Calculated properties

vdW-DF-cx gives LiBa₂TcO₆ (lithium barium technetium oxide) (space group Fm3̄m) a volume of 13.0 Å³/atom.
r2SCAN+rVV10 predicts that Pd3C2O2 (space group P-31m) has a volume of 15.3 Å³/atom.
vdW-DF-cx predicts that SnTe (tin telluride) (space group R3̄m) has a volume of 32.2 Å³/atom. When SnTe (Fm-3m) is measured, the volume is 31.45 Å³/atom (diffraction).
r2SCAN+rVV10 gives Tl₄SiS₄ (space group P2₁/c) a volume of 26.8 Å³/atom.
r²SCAN gives LuAlO₃ (lutetium aluminum oxide) (space group P6₃/mmc) a volume of 11.3 Å³/atom.
HSE06 gives MgAs₂O₄ (space group P4₂/mbc) a volume of 14.1 Å³/atom.
HSE06 gives Mg₄P₂Te (space group R3̄m) a volume of 21.2 Å³/atom.
optB86b-vdW gives CO₃Cl₂ (space group Amm2) a volume of 20.8 Å³/atom.
GGA-PBE predicts that La₂ZnSb₄ (lanthanum zinc antimonide) (space group P4̄m2) has a volume of 29.0 Å³/atom.
r²SCAN predicts that InSn (space group R-3m) has a volume of 26.9 Å³/atom.
r2SCAN+rVV10 predicts that RuAl2 (space group I4/mmm) has a volume of 13.7 Å³/atom.
r²SCAN predicts that NaCaPd₂H₄ (sodium calcium palladium hydride) (space group P4/mmm) has a volume of 11.5 Å³/atom.
r2SCAN+rVV10 predicts that SrTe₃ (strontium telluride) (space group P4̄2₁m) has a volume of 32.8 Å³/atom.
r²SCAN gives MgTi₄N₅ (magnesium titanium nitride) (space group Immm) a volume of 9.5 Å³/atom.
r²SCAN gives ScTiN (scandium titanium nitride) (space group Imma) a volume of 14.3 Å³/atom.
r²SCAN predicts that Sc₂Tc₃Al intermetallic (space group P6₃/mmc) has a volume of 16.8 Å³/atom.